Simulation summary

According to PET-MAD-S 1.6 (machine-learned potential), Ba2AuN (barium gold nitride) [R-3m, #166] has an atomic volume of 28.1 Å3/atom. At the r2SCAN level, La2ScGe2 (lanthanum scandium germanide) [Immm, #71] shows an atomic volume of 26.5 Å3/atom. At the r2SCAN level, Nb4Ir [I4/m] shows an atomic volume of 17.1 Å3/atom. According to BEEF-vdW, Mg4Al [Immm] has an atomic volume of 21.4 Å3/atom. At the PET-OMat-S (machine-learned potential) level, ordered Hf0.5Zr0.5IrAs [P-4m2, #115] shows an atomic volume of 19.4 Å3/atom. At the MS-B86bl level, ScAlPAs [R3m] (-0.5% biaxial strain in the (11-20) plane) shows an atomic volume of 24.9 Å3/atom. At the HSE06 level, CuAgCdSnS4 [I-4, #82] shows an atomic volume of 23.1 Å3/atom. At the PBEsol level, In2CuO4 (indium copper oxide) [P4/ncc, #130] (remark: not the ground state) shows an atomic volume of 12.0 Å3/atom. As measured, In2CuO4 (I4/mmm) has a volume of 13.51 Å³/atom (diffraction). According to MS0, In4AsP2Te [Cmmm, #65] has an atomic volume of 23.4 Å3/atom. At the r2SCAN level, ordered CaS0.25Se0.75 [Cmmm, #65] (-1.2% biaxial strain in the (001) plane) shows an atomic volume of 24.9 Å3/atom. At the r²SCAN+D3(BJ) level, Be2HgZnTe4 [P3m1] shows an atomic volume of 26.5 Å3/atom. At the PBEsol level, Ti3MnAu8 [Immm] (remark: doubtful: it relaxed to a cell whose proportions differ from the given one's by over 8%) shows an atomic volume of 16.4 Å3/atom. At the BEEF-vdW level, HgAlTeI [P3m1] shows an atomic volume of 44.0 Å3/atom. At the PET-OMat-S (machine-learned potential) level, ZrTaNb intermetallic [P3m1, #156] shows an atomic volume of 19.7 Å3/atom. At the optB88-vdW level, double perovskite Sr2AlTaO6 (+2% biaxial strain in the (110) plane) shows an atomic volume of 12.3 Å3/atom. According to SevenNet-l3i5 (machine-learned potential), GaAl4P2N3 [C2, #5] has an atomic volume of 13.9 Å3/atom.